Computed values

r²SCAN+rVV10 predicts that SrScP (space group No. 129) has a Sc NQCC (absolute value) of 3.09 MHz, a maximum scandium nuclear quadrupole resonance (NQR) frequency of 0.663 MHz, a P-site Vzz of 2.08 ×10²¹ V/m² and a ηQ(P) of 0.00.
r2SCAN gives Gd₃WO₆(BO₃) (space group No. 173) an electron effective mass for density of states calculations of 2.5 m₀, a Nc at 300 K of 9.7e+19 cm⁻³, a gap to the next-higher conduction band in the same spin channel of 0.18 eV, an exchange splitting between the conduction band minima of the two spin channels of 0.02 eV, a hole effective mass of 3.9 m₀ and a density of states effective mass of holes of 3.0 m₀.
r²SCAN+rVV10 gives Rb₄HgAs₂ (space group No. 166) a pressure coefficient of the band gap dE_g/dP of 110 meV/GPa, a calculated volumetric deformation potential of the energy gap of -1.73 eV, a calculated slope of the minimum direct gap vs. ln(V/V0) of -2.31 eV and a hydrostatic bulk modulus of 15.7 GPa.
r²SCAN+rVV10 shifted to the HSE06 gap predicts that Rb₃Tm₂BiTe₆ (space group No. 12) has an index of refraction at 589 nm for light polarized perpendicular to the ab-plane of 2.78, a refractive index along the b axis at 589 nm of 3.14 and a refractive index na at 589 nm of 3.14.
r2SCAN predicts that ScMg₂SnC (space group No. 123) has a mean Sc Bader volume of 11.5 Å^3, a mean Mg Bader volume of 6.0 Å^3, a mean Sn Bader volume of 42.7 Å^3 and a mean C Bader volume of 22.7 Å^3.
r2SCAN predicts that ZrMn₄P₂ (space group No. 136) has a mean imaginary part of the interband dielectric function from 800 to 2500 nm of 38.
r²SCAN+rVV10 gives LaBiOSe₂ (space group No. 129) an electron effective mass of 0.19 m₀.
HSE06 predicts that ZrSe2 (space group P-6m2) has a calculated electronic band gap of 0.59 eV. Experiment gives ZrSe2 (1T, P-3m1) a band gap of 1.2 eV.
r²SCAN shifted to the HSE06 gap + spin-orbit coupling gives Ba₂IF₃ (space group No. 164) an ordinary refractive index at 589 nm of 1.79 and a refractive index n in the crystallographic c direction at λ = 589 nm of 1.81.
r2SCAN gives Pd₆Ag₅Te (space group No. 71) a tellurium 5p occupation number per atom of 3.9 and an EF-referenced center of mass of the occupied Te 5p partial DOS of -5.46 eV.
r2SCAN predicts that Pb₂TeO₅ (space group No. 15) has a tellurium 5p occupation number per atom of 1.3, a band center ε_5p − E_VBM of occupied Te states of -5.57 eV, an oxygen 2p occupation number per atom of 5.0 and a band center ε_2p − E_VBM of occupied O states of -2.68 eV.
r²SCAN+U predicts that CrNbO₄ (space group No. 60) has an elastic constant C11 of 337 GPa, an elastic constant C12 of 182 GPa, an elastic constant C13 of 191 GPa, an elastic constant C22 of 392 GPa, an elastic constant C23 of 166 GPa and an elastic constant C33 of 373 GPa.
r2SCAN predicts that Mg₃Ag₇Zn₂ (space group No. 139) has a mean atoms-in-molecules (AIM) charge on Mg of 1.57 e, a mean atoms-in-molecules (AIM) charge on Ag of -0.66 e and a mean atoms-in-molecules (AIM) charge on Zn of -0.07 e.
r²SCAN+rVV10 gives Pa₂NiBi₄ (space group No. 115) a Ni-site Vzz of 1.46 ×10²¹ V/m², a ηQ(Ni) of 0.00, a Ni NQCC (absolute value) of 5.72 MHz and a maximum nickel nuclear quadrupole resonance (NQR) frequency of 2.86 MHz.
HSE06 gives CaBiFe2O6 (space group R3) a magnitude of the largest Fe magnetic moment within atomic spheres of 3.96 μB, a magnitude of the largest O magnetic moment within atomic spheres of 0.16 μB and a magnitude of the largest Bi magnetic moment within atomic spheres of 0.10 μB.
r2SCAN gives Ba₂Pd₃ZnGe₄ (space group No. 115) a G of 31.3 GPa, an elastic modulus (E) of 83.0 GPa, a Poisson's ratio of 0.32, a crystal density of 7.45 g cm⁻³, a hydrostatic bulk modulus of 78.2 GPa and an elastic anisotropy index Aᵁ of 0.55.
r2SCAN gives Ni₃RuSi₄ (space group No. 6) an intensity reflection coefficient at 450 nm of 44 %, an intensity reflection coefficient at 550 nm of 48 %, an intensity reflection coefficient at 633 nm of 49 % and an intensity reflection coefficient at 650 nm of 49 %.
r2SCAN gives Gd2Re2C3 (space group C2/m) an EF-referenced center of mass of the occupied C 2p partial DOS of -4.18 eV.
r2SCAN gives ScRh₃O₆ (space group No. 65) a logarithmic volume derivative of the magnetic moment of 0.93 and a hydrostatic bulk modulus of 223 GPa.
r²SCAN+rVV10 predicts that La₈GeSe₇ (space group No. 225) has a G of 38.7 GPa, an elastic modulus (E) of 98.7 GPa, a Poisson's ratio of 0.28, a crystal density of 6.33 g cm⁻³, a hydrostatic bulk modulus of 73.4 GPa and an elastic anisotropy index Aᵁ of 2.2.
r²SCAN+rVV10 shifted to the HSE06 gap gives Sr2LaInSe5 (space group Cmc21) a refractive index na at 589 nm of 2.79, a refractive index along the b axis at 589 nm of 2.72 and a refractive index n in the crystallographic c direction at λ = 589 nm of 2.85.
r2SCAN predicts that Nb₃GaCN (space group No. 164) has a niobium 4d occupation number per atom of 3.8, an EF-referenced center of mass of the occupied Nb 4d partial DOS of -3.61 eV, a gallium 4s occupation number per atom of 1.1, an EF-referenced center of mass of the occupied Ga 4s partial DOS of -6.65 eV, a gallium 4p occupation number per atom of 2.1 and an EF-referenced center of mass of the occupied Ga 4p partial DOS of -3.22 eV.
r2SCAN predicts that Ca₂Ni₃Sn (space group No. 166) has a real part of the relative permittivity at 633 nm of -6.2 and an absorptive part ε2 of the complex permittivity for 633 nm light of 10.
r²SCAN+rVV10 predicts that YSb₄Te₇ (space group No. 164) has a mean imaginary part of the interband dielectric function from 800 to 2500 nm of 13.